DFT results

crystal; symmetry; system; functional; remark; result; measured
rammelsbergite (NiAs2); Pnnm, orthorhombic; +2.4% uniaxial strain along [010]; DFT (PBEsol); -; volume 16.2 Å³ per atom; unstrained NiAs2 (Pnnm): volume 16.29 Å³/atom (diffraction)
Sr2H2ClBr; P4mm, tetragonal; -; DFT (PBEsol); -; mean electron effective mass 0.52 electron masses; -
ordered AlP0.25As0.75; I-42m, tetragonal; -; PET-OMat-S (machine-learned potential); -; lowest optical phonon at the zone centre (negative if imaginary) 101.7 cm⁻¹; -
ordered Sn0.25Si0.75C; P3m1, trigonal; -; GFN1-xTB (tight binding); -; volume 11.7 Å³ per atom; -
AgSbF2Br2; P4mm, tetragonal; -1% biaxial strain in the (001) plane; PBE+D3(BJ); -; computed band gap 0.00 eV; -
SrRuO3; I4/mcm; -; DFT (PBE); -; volume 12.4 Å³ per atom; SrRuO3 (Pnma): volume 12.08 Å³/atom (diffraction)
ReHfS2Se2; P3m1, trigonal; on the lattice of MoReS2Se2; r2SCAN+rVV10; -; computed band gap 0.00 eV; -
thallium lithium copper sulfide (TlLi2CuS2); P-6m2, hexagonal; -; PET-OMAD-S (machine-learned potential); -; lowest optical phonon at the zone centre (negative if imaginary) -147.9 cm⁻¹; -
Pb4C3Ge; P-4m2; at 2 GPa; DFT (LDA); doubtful; density of states within about 0.2 eV of the Fermi level 0.165 states/eV per atom; -
zinc chloride (ZnCl2); -; 2D form; rSCAN; -; electron affinity 2.89 eV; -
H2CdO2; P3m1, trigonal; -; hybrid DFT (HSE06); -; computed smallest direct gap 3.474 eV; -
SiC; P63mc, hexagonal; -; GFN1-xTB (tight binding); -; mean electron effective mass 0.58 electron masses; SiC (phase not stated): electron mass 0.6 m_e (mean value)
Mn-Hg compound MnHg3; P4/mmm, tetragonal; -; DFT (PBE); -; formation energy 0.27 eV per atom; -
cubic GaSb; -; +3% biaxial strain in the (001) plane, other dimensions held; DFT (PBE); -; "energy relative to the unstrained cell 15.88 meV/atom; mean in-plane stress, positive in tension 2.619 GPa"; -
CdAlS2Cl; P2/m; -; DFT (r2SCAN); -; volume 22.9 Å³ per atom; -
Sb2Te3; -; 2D form, +1.6% uniaxial strain along a shortest lattice vector; DFT (LDA); -; ionization potential 5.13 eV; -
ordered Ta0.5Nb0.5Co2; P-6m2, hexagonal; spins ferromagnetic; DFT (PBEsol); -; net magnetic moment 0.27 μB per atom; -
ordered Sn0.5Si0.5C; P3m1, trigonal; -; MACE-MPA-0 (machine-learned potential); without LO-TO splitting; highest zone-center phonon frequency 791 cm⁻¹; -
vanadium platinum telluride (VPtTe4); P2/m, monoclinic; +2% biaxial strain in the (001) plane; PBE+D3(BJ); -; net magnetic moment 0.27 μB per atom; -
Ga4TeSe2S; P3m1; P3m1 order with 0% unlike pairs; MACE-MPA-0+D3(BJ) (machine-learned potential); -; energy relative to the P3m1 order with 25% unlike pairs 4.405 meV/atom; -
Zr-Ag-Cu compound Zr2AgCu3; P3m1, trigonal; on the lattice of Ti2AgCu3; DFT (r2SCAN); -; density of states within about 0.2 eV of the Fermi level 0.498 states/eV per atom; -
ordered GeS0.2Te0.8; I4/mmm, tetragonal; -; PET-MAD-S 1.6 (machine-learned potential); -; lowest optical phonon at the zone centre (negative if imaginary) -154.1 cm⁻¹; -
ordered BaZr0.5Ti0.5O3; Fm-3m, cubic; -; DFT (PBEsol); -; computed band gap 2.30 eV; BaZr0.5Ti0.5O3 (alloy, Pm-3m): band gap 3.3 eV (diffuse reflectance)
HfTiN2; P-6m2; -3% biaxial strain in the (11-20) plane; DFT (PBEsol); -; "lattice constant a 2.975 Å; lattice constant c 5.065 Å; density 10.63 g/cm³; mean distance to the nearest neighbour 2.100 Å; shortest distance from Hf to its first shell of neighbours 2.158 Å; longest distance from Hf to its first shell of neighbours 2.195 Å"; -
BN; P63/mmc, hexagonal; -1% biaxial strain in the (0001) plane; vdW-DF-cx; without LO-TO splitting; highest zone-center phonon frequency 1404 cm⁻¹; unstrained BN (hexagonal, AA' stacking, P63/mmc): highest zone-centre phonon 1366 cm⁻¹ (Raman spectroscopy)
rhombohedral GeSe; -; -; DFT (LDA); -; volume 22.0 Å³ per atom; GeSe (Pnma): volume 22.91 Å³/atom (diffraction)
rubidium manganese fluoride (Rb3MnF6); P-1, triclinic; -; DFT (r2SCAN); -; largest spin moment on one atom 3.740 μB; -
CuGe2; I4/mcm; started as Fmmm; LAK; -; density of states within about 0.2 eV of the Fermi level 0.330 states/eV per atom; -
Nb-Al compound NbAl; Cmmm, orthorhombic; -; DFT (r2SCAN); -; "density 5.978 g/cm³; mean distance to the nearest neighbour 2.818 Å; lattice constant a 3.733 Å; lattice constant b 4.224 Å; lattice constant c 4.224 Å; mean distance from the Nb site to its 14 nearest neighbours 2.997 Å"; -
WC-type NbN; -; -1% uniaxial strain along [0001]; DFT (LDA); -; "density of states within about 0.2 eV of the Fermi level 0.129 states/eV per atom; energy relative to the unstrained cell 2.618 meV/atom; uniaxial stress, positive in tension -7.983 GPa"; -
Na2MoO4; Fd-3m; -; DFT (PBEsol); -; hole mass (harmonic mean over directions) 6.354 m_e; -
ordered Ge0.25Si0.75; R3m, rhombohedral; -1.2% biaxial strain in the (0001) plane; PBE0; -; computed band gap 1.64 eV; -